Computed values

Formula, Space group, System, Functional, Remark, Result, experimental value
ordered Ta0.5Nb0.5VO5, "Pm, No. 6", -, DFT (PBEsol), -, volume per atom 12.3 Å³ per atom, -
SnMoO4F2, Pmmm, -, DFT (PBE), -, volume per atom 15.6 Å³ per atom, -
SnGeSi, "C2/m, No. 12", "(001) biaxial strain, ε = +0.5%", DFT (PBEsol), -, calculated energy gap 0.00 eV, -
Cu4MgSi, "P-6m2, No. 187", at p = 10 GPa, DFT (PBEsol), -, volume per atom 11.7 Å³ per atom, -
In2GaPSb2, "P3m1, No. 156", -, PW91, -, lowest zone-center optical phonon frequency (negative if imaginary) 35.56 cm⁻¹, -
LiMgHBr2, "P2/m, No. 10", -, DFT (PBEsol), -, CBM effective mass 0.52 m_e, -
BaBe3O4, P-62c, -, PBE0@PBE, -, calculated energy gap 6.64 eV, -
ordered Ca0.5Sr0.5SnO3, "P4/mmm, No. 123", -, DFT (PBEsol), doubtful, directionally averaged hole effective mass (harmonic mean) 0.990 m_e, -
GdPt2AgZn2, "Imm2, No. 44", "(001) biaxial strain, ε = +2.4%", PET-OMat-S (machine-learned potential), -, E(ε) − E(0) 9.516 meV/atom; half-trace of the in-plane stress tensor (compression negative) 3.267 GPa, -
ceria (CeO2), -, "(111) biaxial strain, ε = +1%", PBE+D3, -, volume per atom 13.6 Å³ per atom, "unstrained CeO2 (Fm-3m): volume = 13.18 Å³/atom (298 K, diffraction)"
IrCo5, "C2/m, No. 12", -, DFT (PBEsol), -, electronic density of states near the Fermi level (within about 0.2 eV) 1.375 states/eV per atom; spin polarisation of the electronic states near the Fermi level -36.36 %; largest local magnetic moment (spin contribution) 1.753 μ_B, -
HfSiO4, F-43m, -, DFT (PBEsol), without LO-TO splitting, highest phonon wavenumber at q = 0 (without LO–TO splitting) 1071 cm⁻¹, "HfSiO4 (I41/amd): highest zone-centre phonon = 1022 cm⁻¹ (powder, Raman spectroscopy)"